Calculated properties

| compound | symmetry | case | theory | result | experiment |
|---|---|---|---|---|---|
| Hf2Al | I4/mcm | (101) surface plane | DFT-r2SCAN | surface energy per unit area 2.0 J m-2 | - |
| Pt/Co2/Rh3 | - | - | spin-polarised PBEsol | work function Φ 5.19 eV | - |
| Hf3In6Sn3B4 | P-3m1 | - | DFT-r2SCAN | volumetric mass density 8.64 g/cm^3; energy relative to competing phases 52 meV per atom; cohesive energy 4.66 eV per atom; electronic DOS g(EF) 0.29 per eV per atom | - |
| AlSnTaO6 | P312 | - | a learned potential, which relaxed it where DFT didn't | MLIP equilibrium volume V0 10.43 Å^3/atom; formation energy after relaxation with a machine-learned potential only -2.766 eV per atom; energy above the convex hull after relaxation with a machine-learned potential alone 85 meV per atom | - |
| AlN: AlN with 1 Ge, 1 O and 1 H added, and 1 Al and 2 N removed, structure ec6509 | - | - | PBEsol | total energy change from the initial state -2.92 eV | - |
| Ta2S | P4/nmm | - | DFT-r2SCAN | E_form -0.7 eV per atom | - |
| BaPb3 | Pm-3m | - | DFT-PBE | calculated bandgap energy 0.0 eV | BaPb3 (R-3m): band gap = 0 eV (a metal, no gap) |
| MgIr3B4 | P6_3/m | - | DFT-r2SCAN | atomic volume 11 Å^3/atom | - |
| H-form Si-AlAsO4 (ATO) | - | - | r²SCAN-D4 | host–guest binding energy for NH3 130 kJ mol⁻¹; host–guest binding energy for PH3 61.6 kJ mol⁻¹; density (calc.) 2.57 g/cm^3 | - |
| F–Si–CH2–Si(O)–NH2 dimers at −1% strain | - | - | DFT-PBE | steric and strain contribution to the energy 0.99 eV per dimer | - |
| Sr2InN | Cmcm | (041) surface | r²SCAN+rVV10 | surface energy per unit area 0.8 J m-2 | - |
| Sr2Pd2Al | Immm | - | DFT-PBE | volumetric mass density 5.49 g/cm^3; energy relative to competing phases 14 meV per atom; cohesive energy 3.48 eV per atom; electronic DOS g(EF) 0.45 per eV per atom | - |
| Y2GeI2 | R-3m | - | r²SCAN+rVV10 | E_form -1.4 eV per atom | - |
| tetradymite-type Bi2Te2Se | R-3m | - | r²SCAN+D4 | atomic volume 33 Å^3/atom | - |
| RbTa(AsO4)2 | P-3 | - | r²SCAN+U, scaled to measurement | Mn⁴⁺ ²E emission energy (r2SCAN+U) 1.80 eV | - |
| Nb5Ga3 | I4/mcm | - | DFT-PBEsol | atomic volume 16 Å^3/atom | volume = 16.78 Å³/atom (diffraction) |